Simulation summary

DFT-HSE06 gives Ba4ClF7 (Pm) a calculated energy band gap of 7.5 eV.
As measured, unstrained TaCr2 (P63/mmc) has a volume of 14.11 Å³/atom (diffraction). GAM gives TaCr2 (Fd-3m, No. 227) (biaxial ε∥ = +2.25%, (111) plane) a volume per atom of 14 Å3/atom.
DFT-r2SCAN predicts that Zn3SSe2 (P31m, No. 157) has a volume per atom of 22 Å3/atom.
DFT-r2SCAN gives La3Al (Pm-3m, No. 221) a compression modulus of 39 GPa.